Simulation summary

Q: What does DFT (PBEsol) give for the point defect Sb_Cd (site 1 of 2) in ordered Mg0.5Cd0.5Te in Cm (1 out of 12) (remark: doubtful)?
A: The calculated width of the largest electronic gap close to EF is 0.548 eV.

Q: What does evGW0@PBEsol give for S substituting for Se in MgSeO4 in I-4 (1 in 8)?
A: The calculated width of the largest electronic gap close to EF is 8.463 eV and the calculated HOMO-LUMO gap is 8.463 eV.

Task: estimate the DFT (PBEsol) result for Cs3K2AuAs2 in R-3m.
Answer: calculated width of the largest electronic gap close to EF 0.970 eV and calculated HOMO-LUMO gap 0.970 eV

Q: What does evGW0@r2SCAN give for the point defect Zn_Hg^{0} in ordered Hg0.5Zn0.5S in R3m (cell size N_atoms = 28)?
A: The calculated width of the largest electronic gap close to EF is 1.266 eV and the calculated HOMO-LUMO gap is 1.266 eV.

Q: What does RS-DDH give for the point defect V_Br^{0} (3-fold site) in SrClBr in Pm (cell size N_atoms = 24)?
A: The calculated width of the largest electronic gap close to EF is 4.270 eV, the calculated HOMO-LUMO gap is 2.280 eV, the total spin magnetic moment of the cell is 1 μ_B and the largest local spin magnetic moment μ_spin is 0.039 μ_B.

Task: estimate the r2SCAN0 result for VIn7Se8 in Pm (middle pair).
Answer: calculated width of the largest electronic gap close to EF 1.724 eV, calculated HOMO-LUMO gap 1.724 eV, total spin magnetic moment of the cell 4 μ_B and largest local spin magnetic moment μ_spin 2.155 μ_B

Task: estimate the DFT (PBEsol) result for the point defect I_S (site 2 of 2) in K2CdSnS4 in C2 (I doping level: 6.25%).
Answer: calculated width of the largest electronic gap close to EF 1.049 eV and calculated HOMO-LUMO gap 0.140 eV
Experimentally, undoped K2CdSnS4 (monoclinic) has a band gap of 2.2 eV.

Task: estimate the DFT-LDA result for the point defect Ca_Ba in BaLa2ZnO5 in I4/mcm (1 out of 4).
Answer: calculated width of the largest electronic gap close to EF 3.183 eV and calculated HOMO-LUMO gap 3.183 eV
As measured, BaLa2ZnO5 (I4/mcm) has an optical gap of 4.7 eV (roughly, from a Tauc plot for an indirect gap, at an unstated temperature, by diffuse reflectance, on a powder).